First-principles data

La2ScPd4Sb3 [P-4m2]; PET-OMat-S (machine-learned potential); bulk modulus B: 86 GPa
Sr3Mg3Sn2O [P1]; SevenNet-l3i5 (machine-learned potential); bulk modulus B: 25 GPa
ScNi6Si6 [P6/mmm]; PBEsol; bulk modulus B: 189 GPa
CuAu-ordered copper indium disulfide; MACE-MPA-0 (machine-learned potential); bulk modulus B: 62 GPa [measured: CuInS2 (I-42d): bulk modulus 75 GPa]
Ti2PtAl3 [P63/mmc]; PET-OMat-S (machine-learned potential); bulk modulus B: 135 GPa
MgPt3 [Pm-3m]; HSE06; bulk modulus B: 204 GPa
NbNiSi [P4/nmm]; PBEsol; bulk modulus B: 219 GPa
Mg3Y3PtPd2 [P-62m]; PET-OMat-S (machine-learned potential); bulk modulus B: 73 GPa
LaPdGa [P-6m2]; PBEsol; bulk modulus B: 79 GPa
MgCu2SiSe3Te [Cm]; PET-OMat-S (machine-learned potential); bulk modulus B: 56 GPa
BaSrCu2Si2 [P-3m1]; PBEsol; bulk modulus B: 59 GPa
Ca3PBr3 [Pm-3m]; PBEsol; bulk modulus B: 40 GPa
KSrSb [P63/mmc]; MACE-MPA-0 (machine-learned potential); bulk modulus B: 23 GPa
TaAg5Pt3 [Imm2]; PET-OMAD-S (machine-learned potential); bulk modulus B: 160 GPa
LuSc3Ni2Ga2 [I4mm]; SevenNet-0 (machine-learned potential); bulk modulus B: 84 GPa
ordered MgGeP0.5Sb0.5As [C2]; r2SCAN; bulk modulus B: 58 GPa
NbV2W9 [Immm]; PET-OMAD-S (machine-learned potential); bulk modulus B: 264 GPa
HfMoSb [I4/mmm]; PET-OMat-S (machine-learned potential); bulk modulus B: 110 GPa
Ni5Si [Cmmm]; PBEsol; bulk modulus B: 236 GPa
Ti2CoNiPt4Al4 [Cm]; EAM (force field); bulk modulus B: 160 GPa
Y6P5As [C2/m]; PET-OMAD-S (machine-learned potential); bulk modulus B: 82 GPa
ordered CdSiSb1.5As0.5 [C2]; SevenNet-l3i5 (machine-learned potential); bulk modulus B: 43 GPa
FeCoNi8 [P4/m]; PBEsol; bulk modulus B: 229 GPa
Y2IrAuC [P4/mmm]; PBEsol; bulk modulus B: 134 GPa
Hf2Au2In [P42/mnm]; PBEsol; bulk modulus B: 148 GPa
RuCo5Cu2 [P-6m2]; PBEsol; bulk modulus B: 228 GPa
TiTa2Si2 [P4/mbm]; PET-OMat-S (machine-learned potential); bulk modulus B: 187 GPa
ordered Rb0.5K0.5MgBi [P4mm]; PET-OMAD-S (machine-learned potential); bulk modulus B: 19 GPa
Sr2CuSi [R3m]; PET-OMAD-S (machine-learned potential); bulk modulus B: 35 GPa
ordered NaGa0.5Al0.5O2 [I-4]; MACE-MPA-0 (machine-learned potential); bulk modulus B: 74 GPa
IrGeP [Pmn21]; GAM; bulk modulus B: 148 GPa
VSnO4 [Cmmm]; PBEsol; bulk modulus B: 221 GPa